- monoclinic Sb6S4Se2Te3 in Cm: rev-vdW-DF2 a-axis length 21.20 Å, length of lattice vector b 4.080 Å, unit cell dimension c 9.980 Å, ρ 5.559 g/cc, avg. NN distance rNN 2.818 Å, interaxial angle β in the conventional cell 104.4 degrees
- SrHg2Ga2 in P4/nmm, -2% biaxial strain in the (110) plane: DFT-r2SCAN a-axis length 4.565 Å, unit cell dimension c 11.21 Å, ρ 8.941 g/cc, avg. NN distance rNN 2.814 Å, min. Ga–1NN distance 2.596 Å, d_max from Ga to its first coordination shell 2.741 Å
- tetragonal ordered InP0.8Sb0.2 in I-4m2, under uniaxial strain of -0.75% in the [001] direction: DFT-r2SCAN a-axis length 4.281 Å, unit cell dimension c 29.89 Å, ρ 4.968 g/cc, avg. NN distance rNN 2.593 Å, min. Sb–1NN distance 2.766 Å, d_max from Sb to its first coordination shell 2.766 Å
- monoclinic Sc6Bi2SbTe3 in C2/m: DFT-r2SCAN a-axis length 7.279 Å, length of lattice vector b 12.57 Å, unit cell dimension c 7.261 Å, ρ 6.323 g/cc, avg. NN distance rNN 2.926 Å, interaxial angle β in the conventional cell 109.5 degrees
- cubic MnPtFeSn in F-43m, under an applied pressure of 4 GPa: DFT-PBEsol a-axis length 6.111 Å, ρ 12.36 g/cc, avg. NN distance rNN 2.646 Å, average of the 8 shortest interatomic distances from the Fe site 2.646 Å
- orthorhombic Y4GeBiSe2 in Imma: DFT-r2SCAN a-axis length 8.409 Å, length of lattice vector b 8.442 Å, unit cell dimension c 11.92 Å, ρ 6.240 g/cc, avg. NN distance rNN 2.936 Å, min. Se–1NN distance 2.928 Å
- langasite-type Sr3Al3Si2NbO14: DFT-r2SCAN a-axis length 8.233 Å, unit cell dimension c 5.014 Å, ρ 4.044 g/cc, avg. NN distance rNN 1.810 Å
- tetragonal GdFe9Ga4B in I4/mcm: PBE+U a-axis length 8.404 Å, unit cell dimension c 11.51 Å
- orthorhombic Mn4VPtC2 in Immm: DFT-PBEsol a-axis length 2.677 Å, length of lattice vector b 5.273 Å, unit cell dimension c 11.21 Å, ρ 10.28 g/cc, avg. NN distance rNN 2.077 Å
- monoclinic BaSbAs in P2_1/m, under uniaxial strain of +0.5% in the [001] direction: DFT-r2SCAN a-axis length 4.651 Å, length of lattice vector b 4.336 Å, unit cell dimension c 10.01 Å, ρ 5.615 g/cc, avg. NN distance rNN 2.958 Å, min. Sb–1NN distance 2.904 Å
- tetragonal NbW4Mo5 in P4/mmm: DFT-r2SCAN a-axis length 3.173 Å, unit cell dimension c 15.88 Å, ρ 13.59 g/cc, avg. NN distance rNN 2.740 Å, min. W–1NN distance 2.731 Å, d_max from W to its first coordination shell 2.751 Å
- orthorhombic Zr3Bi2Sb in Cmcm, under uniaxial strain of -4.5% in the [010] direction: DFT-r2SCAN a-axis length 3.929 Å, length of lattice vector b 10.24 Å, unit cell dimension c 14.45 Å, ρ 9.299 g/cc, avg. NN distance rNN 2.924 Å, min. Bi–1NN distance 2.899 Å
- FeIrNi6 in P4/mmm: DFT-PBEsol a-axis length 5.007 Å, unit cell dimension c 3.530 Å, ρ 11.27 g/cc, avg. NN distance rNN 2.478 Å
- monoclinic BaSF in C2/m: DFT-HSE06 a-axis length 6.104 Å, length of lattice vector b 6.207 Å, unit cell dimension c 7.440 Å, ρ 4.563 g/cc, avg. NN distance rNN 2.460 Å, interaxial angle β in the conventional cell 103.4 degrees [measured: a = 6.101 Å (single crystal, 293 K, single-crystal X-ray diffraction, on the paper's own axes)]
- Ga5N2As3 in R3m: DFT-r2SCAN a-axis length 3.698 Å, unit cell dimension c 45.54 Å, ρ 5.555 g/cc, avg. NN distance rNN 2.171 Å
- tetragonal BaAg2As2 in I4/mmm: DFT-r2SCAN a-axis length 4.572 Å, unit cell dimension c 11.26 Å, ρ 7.099 g/cc, avg. NN distance rNN 2.835 Å, min. Ag–1NN distance 2.740 Å, d_max from Ag to its first coordination shell 2.740 Å [measured: a = 4.603, c = 10.867 Å (single crystal, 295 K, single-crystal and powder X-ray diffraction)]